Calculated properties

Compound & Space group & System & Theory & Remark & Result & measured \\
\hline
I-AuBr & I4$_{1}$/amd & +2% biaxial strain in the (110) plane & PET-OMat-S+D3(BJ) (machine-learned potential) & - & strain energy 0.858 meV per atom; avg. in-plane stress (+ = tension) 0.237 GPa & - \\
WMo$_{2}$HfTe$_{8}$ & Pm & - & rev-vdW-DF2 & - & average volume per atom 27 A^3/atom & - \\
CdPdO$_{2}$ & Pmna & - & WC & doubtful: it includes the strain energy of another functional's geometry & formation energy per atom -0.7 eV per atom & - \\
HoCoSn & Pnma & - & DFT (PBE) & - & lattice constant a 7.237 Å; b-axis length 4.581 Å; unit-cell parameter c 7.302 Å & - \\
TiNb5W2C4 & Pm & -0.8% uniaxial strain along [001] & DFT (PBEsol) & - & distance from niobium to the furthest atom in its first coordination sphere 2.195 Å; mean ε$_{trans}$ 0.237 % & - \\
Pb2ZrHfO6 & R3m & -0.8% uniaxial strain along [0001] & DFT (PBE) & doubtful & hole effective mass m$_{h}$* harmonically averaged over directions 0.902 mₑ & - \\
TiNiGe & P4/nmm & - & DFT (PBEsol) & - & density of states within about 0.2 eV of the Fermi energy 0.499 states/eV per atom & - \\
PtPdNi$_{4}$ & R$\bar{3}$m & - & RPBE & - & net spin moment 0.4 μB/atom & - \\
ordered Ir$_{2}$Si$_{0.5}$Ge$_{0.5}$ & P$\bar{6}$m2 & - & MACE-MPA-0 (machine-learned potential) & without LO-TO splitting & highest-frequency Γ mode without LO–TO splitting 281 cm^-1 & - \\
bayerite (H$_{3}$AlO$_{3}$) & - & -2% biaxial strain in the (100) plane & MACE-MPA-0+D3(BJ) (machine-learned potential) & - & strain energy 4.582 meV per atom; avg. in-plane stress (+ = tension) -5.168 GPa & - \\
A-type Y$_{2}$O$_{3}$ & P$\bar{3}$m1 & - & DFT-LDA & - & hole effective mass m$_{h}$* harmonically averaged over directions 0.873 mₑ & - \\
Y$_{6}$TaNbO$_{14}$ & C2/m & -1.5% biaxial strain in the (010) plane & DFT (PBE) & - & hole effective mass m$_{h}$* harmonically averaged over directions 1.808 mₑ; strain energy 6.299 meV per atom; avg. in-plane stress (+ = tension) -4.878 GPa & - \\
roquesite (CuInS$_{2}$) & - & +1% biaxial strain in the (001) plane & DFT (PBE) & - & average volume per atom 22 A^3/atom & unstrained CuInS2 (I-42d): volume 21.20 Å³/atom (diffraction) \\
NbMoN$_{2}$ & P$\bar{3}$m1 & P-3m1 order with 62% unlike pairs & DFT (PBEsol) & - & average volume per atom 10 A^3/atom & - \\
ordered TiSi$_{0.5}$Ge$_{0.5}$ & Pmma & - & DFT (PBEsol) & - & density of states within about 0.2 eV of the Fermi energy 0.501 states/eV per atom & - \\
pyrite CoS$_{2}$ & - & at 3 GPa & MACE-MPA-0 (machine-learned potential) & - & average volume per atom 13 A^3/atom & CoS2 (Pa-3) at ambient pressure: volume 14.16 Å³/atom (295 K, diffraction) \\